Simulation summary

revPBE gives ε-FeSi (space group P2₁3) a spin contribution to the Fe magnetic moment of 0.00 Bohr magnetons. r²SCAN+rVV10 gives EuBiW₂O₉ (space group Pnma) a spin contribution to the Eu magnetic moment of 5.92 Bohr magnetons. DFT-HSE06 gives LiCrGe₂O₆ (space group P2₁/c) a bulk modulus K of 106 GPa. DFT (LDA) gives CeAl₂ (space group Fd3̄m) a magnetic moment per atom of 0.21 μB/atom. r²SCAN+D3 gives rock-salt NaBr (space group Fm3̄m) a calculated minimum direct energy gap of 5.09 eV. As measured, it has a band gap of 7.1 eV. optB86b-vdW predicts that KEuSiS₄ (space group P2₁) has a magnetic moment per atom of 0.86 μB/atom. OFR2 gives spinel Sn3N4 (space group Fd-3m) a formation energy from the elements of 0.04 eV atom⁻¹. revPBE+D3 predicts that La3Te4 (space group I-43d) has a length of lattice vector a of 9.499 Å. As measured, it has a = 9.634 Å (Th3P4 type). MS2 gives gillespite I (BaFeSi₄O₁₀) a calculated minimum direct energy gap of 2.30 eV. vdW-DF3-opt2, under hydrostatic pressure gives MnWO₄ (space group P2/c) a bulk modulus K of 132 GPa. In experiments on MnWO4 (P2/c), the bulk modulus is 131 GPa (single crystal, high-pressure single-crystal diffraction of Macavei and Schulz). HSE06+D3 predicts that half-Heusler HfCoSb has a bulk modulus K of 174 GPa. BLYP gives Rh₂Si (space group Pnma) a length of lattice vector a of 5.803 Å, a unit cell dimension b of 4.002 Å and a unit-cell edge length c of 7.370 Å. In the lab, it shows a = 5.41, b = 3.93, c = 7.38 Å (X-ray diffraction, on the paper's own axes). DFT-r2SCAN gives chalcopyrite AgGaTe₂ a length of lattice vector a of 6.366 Å and a unit-cell edge length c of 12.118 Å. Experiment gives it a = 6.29, c = 11.94 Å. r²SCAN0 predicts that orthorhombic Ag₂CrO₄ (with r2SCAN cell and atomic positions) has a calculated minimum direct energy gap of 3.46 eV. revPBE predicts that AlSb has an atomic volume of 30.7 Å3/atom. Measurements on it find a volume of 28.86 Å³/atom (diffraction). revPBE predicts that RbAuCl₄ (space group C2/c) has a length of lattice vector a of 13.235 Å, a unit cell dimension b of 6.365 Å, a unit-cell edge length c of 11.140 Å and a unit-cell angle β of 103.02 degrees. In experiments on it, b = 5.902 Å (crystal structure determination, on the paper's own axes). HSEsol gives Ni3S4 (space group Fd-3m) a formation energy from the elements of -0.53 eV atom⁻¹. Experiment gives it a formation enthalpy of -301.2 kJ/mol (298 K). revPBE predicts that Ag has a length of lattice vector a of 4.192 Å. When it is measured, a = 4.08 Å (photographic X-ray diffraction). LC-ωPBE gives chalcopyrite AgFeSe₂ (with r2SCAN cell and atomic positions) a calculated electronic band gap of 6.16 eV. Measurements on AgFeSe2 (I-42d) find a band gap of 0.23 eV (chalcopyrite). PBE+D3 predicts that La₃CuO₂S₃ (space group Pnma) has an atomic volume of 18.8 Å3/atom. Experiment gives it a volume of 19.20 Å³/atom (diffraction). revPBE+D3 gives K₂Zn(CN)₄ (space group Fd3̄m) a formation energy from the elements of -0.11 eV atom⁻¹. In experiments on it, the formation enthalpy is -100 kJ/mol (298 K). LC-ωPBE predicts that K₂Ce(PO₄)₂ (space group I4₁/amd) (with r2SCAN cell and atomic positions) has a calculated electronic band gap of 8.42 eV. Measurements on K2Ce(PO4)2 (P21/c) find a band gap of 2.46 eV (optical absorption). PBE0 predicts that monoclinic CsH₂PO₄ (space group P2₁/m) has a calculated minimum direct energy gap of 7.79 eV. DFT (LDA) predicts that cubic Cs₂SnBr₆ has a length of lattice vector a of 10.492 Å. When Cs2SnBr6 (Fm-3m) is measured, a = 10.79 Å (J1_1 (K2PtCl6 type), diffraction). rVV10 gives 1T-VSe₂ (remark: without LO-TO splitting) a top zone-centre optical mode of 308 cm-1. r²SCAN0 gives T′-phase Nd₂CuO₄ an atomic volume of 13.5 Å3/atom. In the lab, it shows a volume of 13.57 Å³/atom (293 K, diffraction). DFT-PBEsol predicts that orthorhombic Ag₈SiS₆ (remark: it relaxed far from the starting structure) has a formation energy from the elements of -0.20 eV atom⁻¹. DFT-PBEsol gives D019 YAl₃ (space group P6₃/mmc) an atomic volume of 19.2 Å3/atom. r²SCAN, harmonic predicts that V2AlC MAX phase (space group P63/mmc) (remark: without LO-TO splitting) has a top zone-centre optical mode of 699 cm-1. rev-vdW-DF2 predicts that wurtzite ZnS (space group P63mc) has an atomic volume of 19.8 Å3/atom. When it is measured, the volume is 19.81 Å³/atom (diffraction). HSE06+D3 gives h-TbInO₃ (remark: 4f levels left out) a calculated electronic band gap of 3.65 eV. r²SCAN+D4 predicts that otavite (CdCO₃) (space group R3̄c) has a length of lattice vector a of 4.936 Å and a unit-cell edge length c of 16.190 Å. Measurements on it find a = 4.92, c = 16.295 Å (powder XRD).